ZnIn2P2I2 (R3m, no. 160) | rVV10 | formation enthalpy -0.27 eV/atom
MnCoB2 (I-4m2) | PBE | magnetization M 0.39 μ_B/atom; vs expt.: Co0.5Mn0.5B (alloy, Pnma): saturation moment per atom 0.4245 μB (VSM)
Ti2SnSiO8 (Pmmm, no. 47) | r2SCAN | atomic volume 10.3 Å^3/atom
Cd2MnSeTe2 (Imm2, no. 44), ε_biax = -1% in the (001) plane | HSE06 | magnetization M 0.83 μ_B/atom
RbMnInF6 (Imma, no. 74) | r2SCAN | calculated band gap on the k-point mesh, which may exceed the true gap (0 if below 0.1 eV) 1.75 eV
β-NaS | HSE06 | calculated VBM–CBM gap 2.41 eV
GeSc2SeTe3 (Imm2, no. 44) | PET-OMat-S (machine-learned potential) | lowest optical phonon frequency at Γ (imaginary shown as negative) -101.9 cm-1
Pb3ZrTi2O9 (Cmmm, no. 65), under 6 GPa | r2SCAN | longest O–neighbour distance in the first coordination sphere 2.076 Å | volume change -3.222 %
PAsO4 (Cmcm) | HSEsol | calculated minimum vertical band gap 2.449 eV
FeGa2Al4 (Cmcm, no. 63) | PBE | cell parameter a 7.446 Å | cell length b 6.511 Å | lattice constant c 8.876 Å
NbSiO4 (P2, no. 3) | revTPSS (remark: doubtful: it includes the strain energy of another functional's geometry) | formation enthalpy -2.31 eV/atom
Te (Pm-3m, no. 221), relaxed from R-3m | PET-OMat-S (machine-learned potential) (remark: doubtful: it includes the strain energy of another functional's geometry) | relative energy E_rel (reference: Pm-3m structure) -0.59 meV/atom
WMoTe4, freestanding sheet, biaxially strained in plane by +1% | optB86b-vdW | VBM depth below vacuum 5.00 eV
SiGe5P8 (Pm, no. 6) | PBEsol | mean P-site bond distance (CN = 3) 2.334 Å
hcp Ru (P6_3/mmc, no. 194), under 8 GPa | PET-MAD-S 1.6 (machine-learned potential) | lowest optical phonon frequency at Γ (imaginary shown as negative) 196.8 cm-1
BaPdF4 (I4/mcm, no. 140) | PBE | cell parameter a 6.281 Å | lattice constant c 11.02 Å | volumetric mass density 4.886 g/cm^3 | ⟨d_NN⟩ 2.120 Å | min. Pd–1NN distance 2.001 Å | longest Pd–neighbour distance in the first coordination sphere 2.001 Å; vs expt.: a = 6.12, c = 10.981 Å (KBrF4 type), density 5.16 g/cm³ (KBrF4 type, X-ray)